Calculated properties

According to HSE06, RbOsF6 in R-3m has a calculated band gap of 3.7 eV.
According to HSE06, CsAlSe3 in Cc (+1.6% biaxial strain parallel to (001), zero out-of-plane strain) (remark: without LO-TO splitting) has a highest phonon wavenumber at q = 0 (without LO–TO splitting) of 403 1/cm.
At the r²SCAN level, NaSe2F2 in C2/m shows a cell volume per atom of 18 Å³ per atom.
According to rVV10, CaAgSCl in R-3m (on the lattice of CaAgSeCl) has a lowest ω_opt(Γ) (< 0 if imaginary) of 45.83 1/cm.
According to optPBE-vdW, YInGaAlAs4 in Pm has a calculated band gap of 0.3 eV.
At the PBEsol+D3(BJ) level, ordered Mg0.5Cd0.5O in R-3m shows a static dielectric constant of 14.
According to r²SCAN, Ga3B2As4Sb in R3m has a cell volume per atom of 20 Å³ per atom.
At the r2SCAN+rVV10 level, NaLiPd3O4 in Imm2 shows a harmonic average of the effective mass of holes over crystal directions of 0.680 m0.
According to PBEsol, Bi3O4Br in P4/mmm has a single-crystal elastic constant C33 of 74.78 GPa, a single-crystal elastic constant C44 of 24.17 GPa, a median optical excitation energy of 5.589 eV, a Poisson's ratio (Voigt–Reuss–Hill average) of 0.279, an aggregate compressional wave velocity VP of 3.560 km s⁻¹ and a polycrystalline shear wave velocity of 1.970 km s⁻¹.
At the WC level, γ-MoC in P-6m2 (+3% biaxial strain parallel to (10-10), zero out-of-plane strain) shows a mean density of states in a window of roughly ±0.2 eV centred on EF of 0.233 states/eV per atom and a mean magnitude of the group velocity on the Fermi surface of 5.114 10⁵ m/s.
At the Stillinger-Weber (force field) level, HgZn4STe4 in R3m shows a G_VRH of 21.54 GPa, a VRH Young's modulus of 57.74 GPa, a single-crystal elastic constant C11 of 90.49 GPa, a single-crystal elastic constant C12 of 47.47 GPa, a single-crystal elastic constant C13 of 42.86 GPa and a single-crystal elastic constant C33 of 95.00 GPa.
According to PBEsol, Pb4MgTeSe4 in I4/m has a θD from elastic constants of 199.9 K.
At the M05-2X level, GaAl2BP4 in R3m (biaxial ε∥ = -1.2%, (0001) plane) shows a calculated band gap of 3.8 eV.
According to PET-OMat-S (machine-learned potential), TiPdGe in P-62m (+1% uniaxial strain along [11-20]) has a cell volume per atom of 16 Å³ per atom. Experimentally, unstrained TiPdGe (P-62m) has a volume of 15.52 Å³/atom (293 K, diffraction).
At the PBEsol level, BaZnO2 in R-3m (at a pressure of 3 GPa) shows a relative volume change of -5.130 %.
According to r2SCAN+D3(BJ), SbO2At in Cmcm has a longest Sb bond length in the first coordination shell of 2.109 Å.